Calculated properties

r²SCAN predicts that Fe₄InAlB₄ (Cmmm) (remark: not the ground state) has a magnetization M of 0.60 μB/atom. PBEsol predicts that ordered NiSi₀.₂₅Ge₀.₇₅ (Pm) (+1% uniaxial strain along [001]) has a D(E) averaged from about 0.2 eV below to about 0.2 eV above E_F of 0.304 states/eV per atom, a strain-induced change in total energy of 0.409 meV per atom and a uniaxial tensile stress (negative in compression) of 1.251 GPa. PBE predicts that Hf3ZrSe8 (P-42m) (remark: without LO-TO splitting) has a highest optical phonon frequency at Γ of 227 1/cm. SevenNet-0 (machine-learned potential) predicts that Pb₂SnTiO₆ (Amm2) has a min. optical phonon freq. at Γ (imag. as negative) of 47.21 1/cm. Experimentally, V (Im-3m) at ambient pressure has a volume of 13.88 Å³/atom (diffraction). revPBE predicts that bcc vanadium (at 20 GPa) has an atomic volume of 12.5 Å^3/atom. PBEsol predicts that pretulite (scandium phosphate) (+1.5% uniaxial strain along [110]) (remark: without LO-TO splitting) has a highest optical phonon frequency at Γ of 1052 1/cm. PBE gives TaMo₃ (Immm) a D(E) averaged from about 0.2 eV below to about 0.2 eV above E_F of 0.465 states/eV per atom and a mean Fermi speed of 7.557 10⁵ m/s. PBE gives FeNiB₂ (Amm2) a cell parameter a of 2.995 Å, a unit-cell parameter b of 2.913 Å, a c-axis lattice parameter of 7.348 Å, a crystal density of 7.053 g cm⁻³, a nearest-neighbor distance averaged over all atoms of 1.963 Å and a smallest first-neighbour distance of iron of 2.117 Å. rev-vdW-DF2 gives NbSi4CGe4 (R3m) a formation energy of 0.34 eV/atom. PBEsol gives Na₃Co₃GeO₈ (P2/m) (remark: doubtful) a harmonic average of the effective mass of holes over crystal directions of 3.049 m_e. SevenNet-l3i5+D3(BJ) (machine-learned potential) predicts that Ga₄TeSe₂S (P3m1) (+1% uniaxial strain along [11-20]) has a strain-induced change in total energy of 0.383 meV per atom and a uniaxial tensile stress (negative in compression) of 0.486 GPa. SevenNet-0+D3(BJ) (machine-learned potential) gives BiSb₃SeTe₅ (Cm) a min. optical phonon freq. at Γ (imag. as negative) of 27.55 1/cm. r²SCAN predicts that CuZnH₃ (Pm3̄m) has an atomic volume of 8.5 Å^3/atom. PBE predicts that Sc5InN6 (P2/m) (-1% uniaxial strain along [010]) has a d_max from N to its first coordination shell of 2.354 Å and a mean transverse normal strain of 0.204 %. As measured, SiC (F-43m) has a volume of 10.35 Å³/atom (diffraction). PBEsol predicts that 3C-SiC (F-43m) has an atomic volume of 10.4 Å^3/atom. PBEsol predicts that CdB2CSn (Ima2) (at 9 GPa) has a crystal density of 6.362 g cm⁻³, a nearest-neighbor distance averaged over all atoms of 1.849 Å and a ⟨d⟩ from the Sn site to its 3 NNs of 2.533 Å. PBEsol gives Rb₂Ag₂SiGeO₆ (C2) an electron effective mass m* of 0.42 m_e. HSE06@PBE predicts that Hf₂ZrS₆ (P3̄m1) (+3% shear strain between [11-20] and [1-100]) has a calculated lowest direct bandgap of 2.458 eV. HSE06@PBE predicts that Ba2LaSbO6 (C2/m) (at 12 GPa) has a calculated energy gap of 6.39 eV. PBE predicts that κ-Fe₃AlC (Pm3̄m) (-0.75% uniaxial strain along [001]) has a magnetization M of 0.55 μB/atom. PBEsol predicts that HfSiC₂ (P6₃mc) (+1.6% biaxial strain in the (0001) plane) (remark: doubtful) has an ε(0) of 18.9. PBEsol gives Li₂MnN₂ (P3̄m1) a magnetization M of 0.60 μB/atom. PBE gives Ru₃MnO₈ (C2/m) (+1.5% biaxial strain in the (001) plane) an atomic volume of 10.4 Å^3/atom. When BaSrTi2O6 (alloy, Pm-3m) is measured, the smallest direct gap is 3.96 eV (film, optical transmittance). HSEsol gives BST50 (Amm2) a calculated lowest direct bandgap of 3.763 eV. PBEsol predicts that Li₂GaAlO₄ (P3̄m1) (remark: without LO-TO splitting) has a highest optical phonon frequency at Γ of 961 1/cm. LDA gives ordered Sc₀.₇₅Al₀.₂₅N (Cmmm) (+2% uniaxial strain along [001]) an atomic volume of 10.4 Å^3/atom. PET-OMAD-S (machine-learned potential) gives Ag₄BN₂Cl (P4/mmm) a single-crystal elastic constant C11 of 113.2 GPa, a single-crystal elastic constant C12 of 63.07 GPa, a single-crystal elastic constant C13 of 66.12 GPa, a single-crystal elastic constant C33 of 118.4 GPa and a single-crystal elastic constant C44 of -143.0 GPa. PBE0 predicts that Sr₂ZrTiO₆ (P4mm) has a calculated energy gap of 4.85 eV. rigid-ion Morse (force field) gives ordered Ge₀.₂₅Si₀.₇₅O₂ (P3m1) an atomic volume of 17.9 Å^3/atom. r²SCAN gives VCuCl₂F (C2/m) (at 6 GPa) a d_max from Cu to its first coordination shell of 2.366 Å and a volume change of -9.193 %. HSE06+D3(BJ) gives La₂TaSbO₈ (Cm) (+1% biaxial strain in the (010) plane) a calculated lowest direct bandgap of 5.138 eV. Experiment gives PtFe (L1_0 tetragonal, P4/mmm) a bulk modulus of 231 GPa (300 K, high-pressure synchrotron powder XRD). EAM (force field) gives PtFe (Pm3̄m) (on the lattice of CoFe) a bulk modulus of 385 GPa.